{"formula": "AgNi4Sn", "sg": "F-43m", "xc": "r²SCAN", "frequency of the lowest Γ-point optical mode (negative values denote imaginary frequencies) [cm⁻¹]": 83.78}
{"formula": "CaCoF6", "sg": "R-3m", "xc": "r²SCAN+rVV10", "computed band gap [eV]": 0.61}
{"formula": "niobium(II) sulfide", "sg": "Pm-3m", "xc": "optB88-vdW", "volume per atom [Å3/atom]": 18.8, "lab value": "NbS (P-6m2): volume 15.55 Å³/atom (diffraction)"}
{"formula": "Cu2In2Sn", "sg": "P-3m1", "xc": "HSE", "average DOS within approximately ±0.2 eV of the Fermi level [states/eV per atom]": 0.283}